{"compound": "(100)-oriented Cu2SrO3 surface", "space_group": "No. 65", "system": "thickness t = 5.9 Å", "method": "PBEsol", "surface energy [J/m²]": 0.96}
{"compound": "Al4Cu3LiO8", "space_group": "No. 5", "system": "lead-on-aluminum substitution (site 1 of 3), substituted fraction x = 1/8", "method": "MACE-MPA-0 (machine-learned potential)", "substitution energy [eV]": 5.18}
{"compound": "GaInNAs", "space_group": "No. 156", "method": "PBE", "remark": "doubtful: it includes the strain energy of another functional's geometry", "formation energy [eV per atom]": -0.03}
{"compound": "(001)-oriented Co2PtSi6 surface", "space_group": "No. 71", "system": "thickness t = 5.7 Å", "method": "PBE", "work function [eV]": 4.84}
{"compound": "ReMoS4", "space_group": "No. 8", "system": "atomically thin sheet, 2 layers thick", "method": "PBE", "density of states within about 0.2 eV of the Fermi level [states/eV per atom]": 0.460}
{"compound": "β-silicon nitride", "space_group": "No. 176", "method": "HSEsol", "calculated widest gap near the Fermi level [eV]": 5.707, "calculated gap between filled and empty levels [eV]": 5.707, "experiment": "Si3N4 (amorphous): band gap 5.0 eV (approximate value)"}
{"compound": "In5Ag2", "space_group": "No. 12", "method": "PBEsol", "shortest distance between two atoms [Å]": 2.998}
{"compound": "epsilon-Cu3Sn", "space_group": "Pmmn", "system": "(100) surface, 6.4 Å film", "method": "r²SCAN", "surface energy [J/m²]": 1.01}
{"compound": "(100)-oriented TiHfGeSi3 surface", "space_group": "No. 5", "system": "thickness t = 4.3 Å", "method": "PBEsol", "work function [eV]": 4.28}
{"compound": "(010)-oriented Zn2BeS2Se surface", "space_group": "No. 44", "system": "thickness t = 11.1 Å", "method": "revPBE+D3(BJ)", "ionization potential [eV]": 5.68}
{"compound": "Ta2ZrC3", "space_group": "No. 164", "system": "scandium-on-zirconium substitution, substituted fraction x = 1/4", "method": "r²SCAN", "substitution energy [eV]": -0.11}
{"compound": "(11-20)-oriented ZnCdSSe surface", "space_group": "No. 160", "system": "thickness t = 6.0 Å", "method": "PBEsol", "calculated smallest direct gap [eV]": 1.826, "experiment": "Cd0.5Zn0.5S0.5Se0.5 (wurtzite, P63mc): band gap 2.45 eV (film, 300 K, optical transmission)"}
{"compound": "InMg5", "space_group": "No. 189", "system": "neutral magnesium monovacancy (next to 2 In and 10 Mg), supercell size: 36 atoms", "method": "LAK", "density of states within about 0.4 eV of the Fermi level [states/eV per atom]": 0.337}
{"compound": "Zr4S5O3", "space_group": "No. 6", "method": "SevenNet-l3i5 (machine-learned potential)", "volume [Å³ per atom]": 19.5}
{"compound": "(101)-oriented NbHfO4 surface", "space_group": "No. 123", "system": "thickness t = 11.6 Å", "method": "PBE", "mean distance to the nearest neighbour [Å]": 2.143, "distance between the film's outermost nuclei [Å]": 10.24, "shortest distance between two atoms [Å]": 2.064}
{"compound": "Al4P2AsSb", "space_group": "No. 160", "method": "PBE", "transverse speed of sound in a polycrystal [km/s]": 3.486, "elastic Debye temperature [K]": 401.6}